First-principles data

When the RhCo (10-10) surface in P-3m1 (6.8 Å thick) is calculated with HSE, the calculated band-gap energy is 0.00 eV. We ran HSE06+D3 on a sheet of BaBi2O4 in R-3m (3 layers) and found that its calculated band-gap energy is 3.31 eV. When WMoGeSi3 in Cmcm is calculated with HISS, the calculated band-gap energy is 0.00 eV. When the PtAu4Cu5 (101) surface in P4/mmm (11.0 Å thick) is calculated with HSE, the calculated band-gap energy is 0.00 eV. When the SrBiF5 (010) surface in C2/c (8.0 Å thick) is calculated with HSE, the calculated band-gap energy is 5.93 eV. We ran sX-LDA on the Li2TeS3 (001) surface in P21/c (3.8 Å thick) and found that its calculated band-gap energy is 2.39 eV. In the lab, bulk Li2TeS3 (P21/c) shows an optical gap of 1.95 eV (at an unstated temperature, from the optical absorption spectrum). We ran HSE on the Zr4CuC2N (11-20) surface in R-3m (8.2 Å thick) and found that its calculated band-gap energy is 0.00 eV. We ran HSE on the Sr6MgAg (100) surface in I4/mmm (11.4 Å thick) and found that its calculated band-gap energy is 0.00 eV.